Ba2CuFeO3S [P4/nmm], -2.4% biaxial strain in the (100) plane by r2SCAN meta-GGA -> cell parameter along the c axis 16.12 Å, D_calc 6.091 g cm⁻³, mean nearest-neighbour distance 2.231 Å, minimum first-shell distance around O 1.883 Å, longest O bond length in the first coordination shell 2.070 Å, lattice strain perpendicular to the (100) planes 2.207 %
SnNS3 [R-3], -2.4% uniaxial strain along [11-20] by r2SCAN+rVV10 -> cell parameter along the c axis 21.72 Å, D_calc 3.810 g cm⁻³, mean nearest-neighbour distance 1.890 Å, minimum first-shell distance around N 1.684 Å, longest N bond length in the first coordination shell 1.700 Å, mean ε_trans 1.147 %
Fe2Co2Ni [R3m], -1.2% biaxial strain in the (0001) plane by DFT (PBEsol) (remark: doubtful) -> cell parameter along the c axis 30.70 Å
Cr3GaC2 [P63/mmc], -0.5% uniaxial strain along [11-20] by DFT (PBEsol) -> cell parameter along the c axis 17.01 Å, D_calc 6.907 g cm⁻³, mean nearest-neighbour distance 2.058 Å, minimum first-shell distance around C 1.915 Å, longest C bond length in the first coordination shell 2.042 Å, mean ε_trans 0.129 %
C6H8O4 [P1], at 1 GPa by r2SCAN+D3(BJ) -> cell parameter along the c axis 8.092 Å, D_calc 1.623 g cm⁻³, mean nearest-neighbour distance 1.093 Å, minimum first-shell distance around O 0.975 Å, longest O bond length in the first coordination shell 1.439 Å; vs expt.: C6H8O4 (P1): a = 4.558, b = 4.747, c = 8.15 Å (293 K, X-ray diffraction, on the paper's own axes)
Ba2GeO4 [I4/mmm] by r2SCAN meta-GGA (remark: doubtful: two programs disagree under PBEsol) -> cell parameter along the c axis 13.05 Å
D019 trititanium aluminide, +2.4% biaxial strain in the (10-10) plane by r2SCAN meta-GGA -> cell parameter along the c axis 4.742 Å, D_calc 4.151 g cm⁻³, mean nearest-neighbour distance 2.817 Å, minimum first-shell distance around Al 2.847 Å, longest Al bond length in the first coordination shell 2.942 Å, lattice strain perpendicular to the (10-10) planes -1.710 %; vs expt.: unstrained Ti3Al (P63/mmc): density 4.2 g/cm³; unstrained Ti3Al (α2, D0_19, P63/mmc): a = 5.765, c = 4.625 Å (at 25 at.% Al)
ZrNi2Si2 [I4/mmm], +2% biaxial strain in the (100) plane by r2SCAN meta-GGA -> cell parameter along the c axis 9.834 Å, D_calc 6.346 g cm⁻³, mean nearest-neighbour distance 2.392 Å, minimum first-shell distance around Si 2.264 Å, longest Si bond length in the first coordination shell 2.358 Å, lattice strain perpendicular to the (100) planes -1.798 %; vs expt.: unstrained ZrNi2Si2 (I4/mmm): a = 3.75, c = 9.68 Å (diffraction)
Cu3Al [P63/mmc], -2.25% biaxial strain in the (10-10) plane by r2SCAN meta-GGA -> cell parameter along the c axis 4.093 Å, D_calc 7.671 g cm⁻³, mean nearest-neighbour distance 2.515 Å, minimum first-shell distance around Cu 2.509 Å, longest Cu bond length in the first coordination shell 2.627 Å, lattice strain perpendicular to the (10-10) planes 2.158 %
Y6CoBiSb [P-6], +2% biaxial strain in the (10-10) plane by r2SCAN meta-GGA -> cell parameter along the c axis 4.200 Å, D_calc 6.088 g cm⁻³, mean nearest-neighbour distance 3.042 Å, minimum first-shell distance around Sb 3.224 Å, longest Sb bond length in the first coordination shell 3.328 Å, lattice strain perpendicular to the (10-10) planes -1.788 %
Ag3NbSeTe3 [R3m], Cm order with 50% unlike pairs by HSE06 hybrid DFT -> cell parameter along the c axis 11.02 Å, D_calc 5.497 g cm⁻³, mean nearest-neighbour distance 2.607 Å
Ba4Ir4Ga2SiGe [I4mm] by r2SCAN meta-GGA (remark: doubtful) -> cell parameter along the c axis 17.52 Å
ordered Si0.2Ge0.8 [R-3m], +2% biaxial strain in the (11-20) plane by HSE06 hybrid DFT -> cell parameter along the c axis 49.69 Å, D_calc 4.609 g cm⁻³, mean nearest-neighbour distance 2.446 Å, minimum first-shell distance around Si 2.419 Å, longest Si bond length in the first coordination shell 2.452 Å
Zn3Ga2Se6 [R3], +1% biaxial strain in the (10-10) plane by r2SCAN meta-GGA -> cell parameter along the c axis 19.55 Å, D_calc 5.037 g cm⁻³, mean nearest-neighbour distance 2.413 Å, minimum first-shell distance around Ga 2.424 Å, longest Ga bond length in the first coordination shell 2.458 Å, lattice strain perpendicular to the (10-10) planes -0.662 %
IrGe4 [P3121], +2% uniaxial strain along [11-20] by r2SCAN meta-GGA -> cell parameter along the c axis 7.772 Å, D_calc 9.076 g cm⁻³, mean nearest-neighbour distance 2.552 Å, minimum first-shell distance around Ge 2.529 Å, longest Ge bond length in the first coordination shell 3.146 Å, mean ε_trans -0.553 %; vs expt.: unstrained IrGe4 (hexagonal, P3121): a = 6.211, c = 7.77 Å
Mn3Pt [P-4m2], -1.6% uniaxial strain along [100] by DFT (PBEsol) -> cell parameter along the c axis 3.773 Å, D_calc 11.92 g cm⁻³, mean nearest-neighbour distance 2.559 Å, minimum first-shell distance around Pt 2.561 Å, longest Pt bond length in the first coordination shell 2.696 Å, mean ε_trans 0.617 %
Hf3Ni3Ge2Si [P-62m], +1.2% biaxial strain in the (10-10) plane by r2SCAN meta-GGA -> cell parameter along the c axis 3.821 Å, D_calc 10.86 g cm⁻³, mean nearest-neighbour distance 2.522 Å, minimum first-shell distance around Ni 2.435 Å, longest Ni bond length in the first coordination shell 3.031 Å, lattice strain perpendicular to the (10-10) planes -1.205 %
PbSnO3 [R-3], +4.5% uniaxial strain along [1-100] by r2SCAN meta-GGA -> cell parameter along the c axis 19.28 Å, D_calc 7.295 g cm⁻³, mean nearest-neighbour distance 2.109 Å, minimum first-shell distance around Pb 2.272 Å, longest Pb bond length in the first coordination shell 2.303 Å, mean ε_trans -2.623 %; vs expt.: unstrained PbSnO3 (phase not stated): density 8.1 g/cm³
HgMg4Se2Te3 [R3m], +0.8% uniaxial strain along [11-20] by r2SCAN meta-GGA -> cell parameter along the c axis 54.35 Å, D_calc 4.473 g cm⁻³, mean nearest-neighbour distance 2.698 Å, minimum first-shell distance around Hg 2.683 Å, longest Hg bond length in the first coordination shell 2.800 Å, mean ε_trans -0.269 %
LuGa2Al2 [I4/mmm], +1% biaxial strain in the (001) plane by r2SCAN meta-GGA (remark: doubtful) -> cell parameter along the c axis 11.03 Å
SnGeSeTe [R3m], -2% biaxial strain in the (10-10) plane by HSE06 hybrid DFT -> cell parameter along the c axis 21.33 Å, D_calc 6.123 g cm⁻³, mean nearest-neighbour distance 2.810 Å, minimum first-shell distance around Te 2.814 Å, longest Te bond length in the first coordination shell 2.874 Å, lattice strain perpendicular to the (10-10) planes 1.448 %
Ca2PbBiO6 [R3], -1.5% biaxial strain in the (10-10) plane by r2SCAN meta-GGA -> cell parameter along the c axis 14.81 Å, D_calc 6.812 g cm⁻³, mean nearest-neighbour distance 2.193 Å, minimum first-shell distance around Pb 2.153 Å, longest Pb bond length in the first coordination shell 2.276 Å, lattice strain perpendicular to the (10-10) planes 1.402 %
In2SeS [Cm] by r2SCAN+D3(BJ) (remark: doubtful) -> cell parameter along the c axis 4.644 Å
CoMn [P3m1], -2.4% biaxial strain in the (10-10) plane by DFT (PBEsol) -> cell parameter along the c axis 7.694 Å, D_calc 9.568 g cm⁻³, mean nearest-neighbour distance 2.374 Å, minimum first-shell distance around Mn 2.370 Å, longest Mn bond length in the first coordination shell 2.462 Å, lattice strain perpendicular to the (10-10) planes 1.810 %
Bi2CN2O2 [P-3m1], -2.4% biaxial strain in the (10-10) plane by HSE06 hybrid DFT -> cell parameter along the c axis 7.994 Å, D_calc 7.632 g cm⁻³, mean nearest-neighbour distance 1.802 Å, minimum first-shell distance around N 1.223 Å, longest N bond length in the first coordination shell 1.223 Å, lattice strain perpendicular to the (10-10) planes 2.808 %
Li2CdGeS4 [I-42m] by DFT (PBEsol) (remark: doubtful) -> cell parameter along the c axis 11.11 Å
MnRh5Cu2 [I4/mmm], -0.8% biaxial strain in the (100) plane by r2SCAN meta-GGA -> cell parameter along the c axis 14.54 Å, D_calc 11.01 g cm⁻³, mean nearest-neighbour distance 2.608 Å, minimum first-shell distance around Rh 2.597 Å, longest Rh bond length in the first coordination shell 2.688 Å, lattice strain perpendicular to the (100) planes 0.903 %
Zr5Ru4In [P4/mmm], -1.2% uniaxial strain along [100] by r2SCAN meta-GGA -> cell parameter along the c axis 17.49 Å, D_calc 8.895 g cm⁻³, mean nearest-neighbour distance 2.840 Å, minimum first-shell distance around Zr 2.798 Å, longest Zr bond length in the first coordination shell 3.280 Å, mean ε_trans 0.368 %
BaMgIn3 [I-4m2], +1.5% uniaxial strain along [100] by r2SCAN meta-GGA -> cell parameter along the c axis 12.55 Å, D_calc 5.657 g cm⁻³, mean nearest-neighbour distance 3.076 Å, minimum first-shell distance around In 2.870 Å, longest In bond length in the first coordination shell 2.983 Å
zircon-type scandium phosphate [I41/amd], +1.6% uniaxial strain along [100] by r2SCAN meta-GGA -> cell parameter along the c axis 5.778 Å, D_calc 3.645 g cm⁻³, mean nearest-neighbour distance 1.640 Å, minimum first-shell distance around Sc 2.162 Å, longest Sc bond length in the first coordination shell 2.260 Å, mean ε_trans -0.232 %; vs expt.: ScPO4 (xenotime (zircon-type) tetragonal, I41/amd): a = 6.571, c = 5.789 Å (300 K, powder XRD); unstrained ScPO4 (tetragonal, I41/amd): density 3.7 g/cm³
Ag2CuAu9 [C2/m] by DFT (PBEsol) -> cell parameter along the c axis 4.965 Å, D_calc 17.18 g cm⁻³, mean nearest-neighbour distance 2.818 Å, ∠(a, c) of the conventional cell 90.26 degrees
Se2S [P21] by r2SCAN+D3(BJ) -> cell parameter along the c axis 4.757 Å, D_calc 3.907 g cm⁻³, mean nearest-neighbour distance 2.219 Å, ∠(a, c) of the conventional cell 90.62 degrees, minimum first-shell distance around Se 2.217 Å, longest Se bond length in the first coordination shell 2.378 Å